Simulation summary

r2SCANh gives orthorhombic Sr₅Sn₂As₆ (space group Pbam) a magnetic moment per atom of 0.00 μB/atom.

HSE predicts that tetragonal KAgSe (space group P4/nmm) has an average volume per atom of 26.5 Å^3/atom. Experiment gives it a volume of 25.84 Å³/atom (diffraction).

GGA-PBEsol predicts that monoclinic K₄(CO₃)(O₂) (space group P2₁) has a magnetic moment per atom of 0.00 μB/atom.

r2SCAN+rVV10 gives ZnInGaO4 (space group R3m) an average volume per atom of 11.6 Å^3/atom.

HSE gives BiTh2O2 (space group I4/mmm) a theoretical minimum direct band gap of 0.85 eV and a calculated density of 11.21 g cm⁻³.

r²SCAN gives hexagonal La₂ZnGe₃ (space group P6/mmm) a formation energy from the elements of -0.77 eV per atom.

r²SCAN predicts that KLiV2O6 (space group C2/c) has an average volume per atom of 13.8 Å^3/atom.

r²SCAN predicts that AlB2-type ScB₂ has a bulk modulus B of 196 GPa. Measurements on it find a bulk modulus of 196 GPa (powder, high-pressure X-ray diffraction).